We ran r2SCAN on trigonal Mg₂HgZnS₄ in P3m1 and found that its volume per atom is 22.6 Å³ per atom. When B2 YbIn is calculated with MS0, the mean magnitude of the group velocity on the Fermi surface is 9.364 10⁵ m/s. When orthorhombic MnFe₃B₄ in Pmm2 is calculated with HSE06 (remark: doubtful: it includes the strain energy of another functional's geometry), the ΔEf is -0.09 eV per atom. Experimentally, MoTe2 (P21/m) has a formation enthalpy of -84 kJ/mol (powder, 298.15 K, quoted from O'Hare and Hope). When hexagonal MoTe₂ (molybdenum ditelluride) in P6̄m2 is calculated with HSE06 (remark: doubtful: it includes the strain energy of another functional's geometry), the ΔEf is -0.33 eV per atom. We ran rVV10 on orthorhombic SnSeTe in Immm (at 4.5 GPa) and found that its volume per atom is 31.1 Å³ per atom. When tetragonal Hf₂Ni₂AlAs in I4̄2d (-1% uniaxial strain along [001]) is calculated with PBEsol (remark: doubtful), the electron band mass is 0.61 m_0. When trigonal Mg₃HfCo₈ in P3m1 is calculated with HSE06 (remark: doubtful: it includes the strain energy of another functional's geometry), the ΔEf is -0.08 eV per atom. In experiments on Fe (Im-3m), the volume is 11.64 Å³/atom (10 K, diffraction). When bcc iron is calculated with LDA, the volume per atom is 10.4 Å³ per atom. We ran r2SCAN-L on rhombohedral Y₄Zn₃Ga in R3̄m (at 3 GPa) and found that its average DOS within approximately ±0.2 eV of the Fermi level is 0.851 states/eV per atom. When monoclinic CuF₃ (copper(III) fluoride) in C2/m (+4.5% shear strain between [010] and [001]) is calculated with rev-vdW-DF2, the strong-absorption onset (α = 10 μm⁻¹) is 1.620 eV, the optical reflectivity at a wavelength of 589 nm is 23.70 %, the index of refraction at 589 nm is 2.594, the extinction coefficient k at 589 nm is 0.826, the index of refraction at 193 nm is 1.045 and the extinction coefficient k at 193 nm is 0.000. When CsCl-type CoSi in Pm-3m (spins alternating (110) planes) is calculated with MN15-L, the average DOS within approximately ±0.4 eV of the Fermi level is 0.694 states/eV per atom and the maximum site-projected spin moment is 0.379 μ_B. When tetragonal Pd₆SbTe₂ in I4mm (+1% biaxial strain in the (001) plane, other dimensions held) is calculated with MS-PBEl, the average DOS within approximately ±0.2 eV of the Fermi level is 0.493 states/eV per atom. Experimentally, Zn3N2 (cubic D5_3 type, Ia-3) has a density of 6.22 g/cm³. We ran PBEsol on rhombohedral Zn₃N₂ (zinc nitride) in R3̄c and found that its calculated density is 6.645 g cm⁻³, its average nearest-neighbor distance ⟨dNN⟩ is 2.008 angstrom, its lattice constant a is 5.263 angstrom, its c lattice constant is 14.01 angstrom and its ⟨dNN⟩ (Zn site, 4-fold coordination) is 2.108 angstrom. When orthorhombic BaCu₂TiS₄ in I222 (at 3 GPa) is calculated with r2SCAN, the hole effective mass mh* harmonically averaged over directions is 0.427 m_0. When monoclinic C₁₀H₄Cl₂N₄Se₄ in P2₁/c (on the lattice of C10H4Cl2N4S4) is calculated with vdW-DF2, the electron band mass is 0.80 m_0. We ran PET-OMat-S (machine-learned potential) on tetragonal Sc₄Ni in I4/m and found that its volume per atom is 21.2 Å³ per atom.